compound  space group  theory  result  experiment
BeAl6O10  P2_1/c, #14  r2SCAN0  cell volume per atom 8 Å³/atom  -
TiRh  P4/mmm, #123  PBE+D3  net magnetic moment μ 0.0 μB per atom  -
Heusler Ni2MnSn  Fm-3m  AM05  net magnetic moment μ 1.0 μB per atom  saturation moment per atom = 1.01 μB (Heusler, 10 K)
MgZn2-type HfMn2  -  r2SCANh  cell volume per atom 17 Å³/atom  volume = 14.79 Å³/atom (diffraction)
sodium β-alumina (NaAl11O17)  -  SCAN  cell volume per atom 10 Å³/atom  volume = 10.53 Å³/atom (diffraction)
K3Ta2AsSe11  Cc  r2SCAN-L  cell volume per atom 29 Å³/atom  volume = 27.78 Å³/atom (diffraction)
gamma-CuI  F-43m  LAK  computed smallest direct gap 1.61 eV  band gap = 2.95 eV
Ba2GdInTe5  Cmc2_1, #36  r²SCAN  spin magnetic moment μ_S on the gadolinium atom 7.02 μB  -